DFT results

PBEsol run on Zn3In2Si3N8 [Pm], -0.5% uniaxial strain along [100] finished: volume = 11.5 Å³/atom
PBEsol run on Cu2CdSiSe4 [I-4], +1.5% uniaxial strain along [001], other dimensions held finished: mean electron effective mass = 0.06 m_e
r2SCAN run on NaRuO2 [R-3m], -3% uniaxial strain along [0001] finished: net magnetic moment = 0.25 μB/atom
PW91 run on AgSnF6 [P-1] finished: density of states within about 0.2 eV of the Fermi level = 0.605 states/eV per atom
PBE+D3(BJ)-ATM run on alpha-cristobalite silica, at 1.5 GPa finished: lowest optical phonon at the zone centre (negative if imaginary) = 72.45 cm⁻¹
PBEsol run on CSi11 [P3m1] finished: formation energy = 0.18 eV/atom
MACE-MPA-0 (machine-learned potential) run on MoSiC2 [R3m] finished: elastic constant C44 = 66.89 GPa, Poisson's ratio (Hill average) = 0.283, longitudinal speed of sound in a polycrystal = 7.239 km/s, transverse speed of sound in a polycrystal = 3.981 km/s, elastic Debye temperature = 582.3 K
vdW-DF2 run on Li3Zn [Fm-3m] finished: elastic constant C44 = 16.88 GPa, Poisson's ratio (Hill average) = 0.352
PET-OMat-S (machine-learned potential) run on MnFe2CoNi8 [P4/mmm], -1.5% uniaxial strain along [001] finished: energy relative to the unstrained cell = 1.194 meV/atom, uniaxial stress, positive in tension = -2.246 GPa
PBE run on ZnBi2O6 [Pmn2_1], -1.2% uniaxial strain along [010] finished: volume = 14.0 Å³/atom
PBE+D3(BJ) run on CuAlI3Br [Cm] finished: formation energy = -0.74 eV/atom
MEAM (force field) run on Ir [P63/mmc] finished: volume = 14.2 Å³/atom; vs experiment: Ir (Fm-3m): volume = 14.15 Å³/atom (diffraction)